Calculations on TaNb2VIr4Ge4 (I-42m, tetragonal) with r²SCAN yield a formation energy of -0.7 eV per atom.
With r²SCAN+rVV10, we obtain for β-GaS (P63/mmc) a net magnetic moment of 0.0 μB per atom.
Calculations on Ti3O2NF3 (Cmmm, orthorhombic) with r²SCAN yield a formation energy of -3.1 eV per atom.
Calculations on GeSbTe (P-3m1, trigonal) with r²SCAN+rVV10 yield a net magnetic moment of 0.0 μB per atom.
Calculations on Ta2MoO8 (Cmm2, orthorhombic) with DD-r²SCANH with spin-orbit coupling yield an excess of the least direct gap over the band gap by DD-r2SCANH of 0.05 eV.
With r²SCAN, we obtain for Pd3S8 (R-3, rhombohedral) a volume of 18 Å³ per atom.
With r²SCAN+rVV10, we obtain for Zn2AsI (I-42d) a formation energy of -0.4 eV per atom.
With r²SCAN, from the optical spectrum, we obtain for IrTe2 (iridium ditelluride) (P-1, triclinic) a plasma energy of the free electrons of 3.21 eV. Experiment gives IrTe2 (P-3m1) a plasma energy of 4.84 eV (roughly, in the basal plane, at 300 K, by optical reflectance, on a single crystal).
With HSE06, we obtain for YCrS3 (Pnma, orthorhombic) a computed least direct gap of 1.15 eV and a computed band gap with spin-orbit coupling of 1.14 eV.
With r²SCAN+U, we obtain for RbTlVO3 (P21/m, monoclinic) a computed least direct gap of 1.71 eV and a computed band gap with spin-orbit coupling of 1.65 eV.
With r²SCAN, we obtain for NaFe4P12 (Im-3) a net magnetic moment of 0.2 μB per atom.
Calculations on CrB2P4 (P63/mmc) with HSE06 yield a largest atomic moment of 1.55 μB and a magnetisation of 0.00 T.